1. Hg2Cd2SeSTe2 [Pmm2, No. 25], +1% biaxial strain in the (001) plane: B3LYP calculated band gap 0.98 eV
2. ZnHgSSe [R3m, No. 160], +1% uniaxial strain along [11-20]: PBEsol calculated band gap 0.15 eV
3. CdMgAuSn [F-43m]: PW91 calculated band gap 0.00 eV
4. InGa3Sb2As2 [Amm2, No. 38]: PBE+SOC calculated band gap 0.00 eV
5. ScAlN2 [R-3m, No. 166], at 12 GPa: WC calculated band gap 0.58 eV
6. Hg3AsSe4I, ultrathin sheet: HSE06@PBE calculated band gap 2.72 eV
7. CsPbBr2Cl [P4/mmm, No. 123]: r²SCAN+rVV10 calculated band gap 1.69 eV; vs observed: CsPbBr2Cl (phase not stated): band gap = 2.57 eV (polycrystal)
8. CdZnO2 [Pmc21, No. 26]: mBJ calculated band gap 1.79 eV
9. Ga5AlP3As3 [Pmm2], +2% uniaxial strain along [001]: r²SCAN calculated band gap 1.61 eV
10. Sr2ZrSnO6 [I4/m, No. 87]: HSE06@PBE calculated band gap 6.06 eV
11. Sc2AlN3 [I4/mmm]: HSEsol calculated band gap 1.28 eV
12. Na4Br3Cl [Pm-3m, No. 221]: GLLB-SC calculated band gap 8.21 eV
13. WTiV2O8 [C2/m, No. 12]: LAK calculated band gap 0.00 eV
14. Hf2ZrSiO8 [C222, No. 21]: HSE03 calculated band gap 5.32 eV
15. Nb2WCN2 [P3m1, No. 156], +0.8% uniaxial strain along [0001]: PBEsol calculated band gap 0.00 eV
16. Sr2WMoO6 [Fm-3m, No. 225]: LDA+U calculated band gap 0.00 eV
17. cubic strontium magnesium tungstate, +3.6% biaxial strain in the (001) plane: PBE calculated band gap 2.73 eV; vs observed: unstrained Sr2MgWO6 (I4/m): optical gap = 3.6 eV (at room temperature, from the onset of optical absorption)
18. TaMo7 [C2/m]: PBEsol calculated band gap 0.00 eV
19. InBN2 [P3m1]: GW (G0W0@PBE) calculated band gap 1.39 eV
20. Zn2SnGeO6 [R3, No. 146], +0.75% biaxial strain in the (0001) plane: HSE06@PBE calculated band gap 3.57 eV
21. Nb2Ti3W3N8 [P3m1, No. 156], +3% biaxial strain in the (0001) plane, other dimensions held: PBEsol calculated band gap 0.00 eV
22. high-temperature tetragonal lanthanum copper oxide, +2% uniaxial strain along [001], other dimensions held: LDA calculated band gap 0.00 eV
23. Bi2Sb2S3Te2Se, sheet: GLLB-SC calculated band gap 1.57 eV
24. SC16 cuprous bromide, at 2 GPa: HSE06 calculated band gap 1.82 eV; vs observed: CuBr (zinc blende, F-43m) at ambient pressure: band gap = 2.91 eV (300 K)